Calculated properties

We ran DFT (PBE) on Cd6B2C3O3 (Pmm2) and found that its density of states N(E) averaged over approximately E_F ± 0.4 eV is 0.193 states/eV per atom.
Experimentally, Co (cubic close-packed (fcc), nanocrystalline, Fm-3m) has an ordered moment of 1.8 μB (film, 21.6 nm, for Co, 300 K, SQUID magnetometry). When Co (Fm-3m) (spins alternating (001) planes) is calculated with DFT (LDA), the density of states N(E) averaged over approximately E_F ± 0.4 eV is 2.147 states/eV per atom and the highest spin magnetic moment among all atomic sites is 0.000 Bohr magnetons.
We ran DFT (PBEsol) on Co7Mo3Nb3 (R3m) (uniaxially strained by +2% along [0001]) and found that its density of states N(E) averaged over approximately E_F ± 0.4 eV is 1.192 states/eV per atom.
We ran rev-vdW-DF2 on B5InN5P (P3m1) and found that its density of states N(E) averaged over approximately E_F ± 0.4 eV is 0.146 states/eV per atom.
When Si6C5Ge (Cm) is calculated with DFT (PBE), the density of states N(E) averaged over approximately E_F ± 0.4 eV is 0.088 states/eV per atom.
We ran DFT (r2SCAN) on MoO7Sr3Zr (I4mm) and found that its density of states N(E) averaged over approximately E_F ± 0.4 eV is 0.158 states/eV per atom and its spin polarisation near the Fermi level is 78.85 %.
We ran DFT (r2SCAN) on Si11Sn (C222) (+1.5% equibiaxial strain in (001)) and found that its density of states N(E) averaged over approximately E_F ± 0.4 eV is 0.342 states/eV per atom and its average in-plane stress (tensile positive) is 2.881 GPa.
When TiMoP (Pmn21) (+2.4% biaxial strain in the (001) plane) is calculated with DFT (LDA), the density of states N(E) averaged over approximately E_F ± 0.4 eV is 0.599 states/eV per atom.
We ran DFT (PBE) on TaNbCN (P31m) and found that its density of states N(E) averaged over approximately E_F ± 0.4 eV is 0.505 states/eV per atom.
We ran DFT (PBEsol) on MoReSe8Sn2 (P3m1) and found that its density of states N(E) averaged over approximately E_F ± 0.4 eV is 0.415 states/eV per atom.
We ran DFT (LDA) on CoPdSi4 (R-3m) (-3% uniaxial strain along [0001]) (remark: doubtful: the average over energy may be far from the value at the Fermi level itself, and can even change the other way) and found that its density of states N(E) averaged over approximately E_F ± 0.4 eV is 0.225 states/eV per atom.
We ran DFT (PBEsol) on Hf2N7Zr5 (R-3m) and found that its density of states N(E) averaged over approximately E_F ± 0.4 eV is 0.328 states/eV per atom.
We ran DFT (PBE) on BaLi2Se4Sn (P-421m) and found that its density of states N(E) averaged over approximately E_F ± 0.4 eV is 0.418 states/eV per atom and its E − E(I-42m ordering) is 244.8 meV atom⁻¹.
When CuGe2O6Zn3 (P4mm) (at 3 GPa) is calculated with rev-vdW-DF2 (remark: doubtful), the density of states N(E) averaged over approximately E_F ± 0.4 eV is 0.154 states/eV per atom.
When Fe13Mn3 (P4/mmm) is calculated with DFT (PBE), the density of states N(E) averaged over approximately E_F ± 0.4 eV is 1.073 states/eV per atom, the spin polarisation near the Fermi level is 42.61 % and the highest spin magnetic moment among all atomic sites is 2.272 Bohr magnetons.
Experimentally, FeO3Sr (perovskite, Pm-3m) has an ordered moment of 2.7 μB (for Fe, 77 K, helical spin structure). We ran DFT (PBEsol) on cubic FeO3Sr (moments aligned ferromagnetically) and found that its density of states N(E) averaged over approximately E_F ± 0.4 eV is 0.244 states/eV per atom, its spin polarisation near the Fermi level is -29.00 % and its highest spin magnetic moment among all atomic sites is 2.810 Bohr magnetons.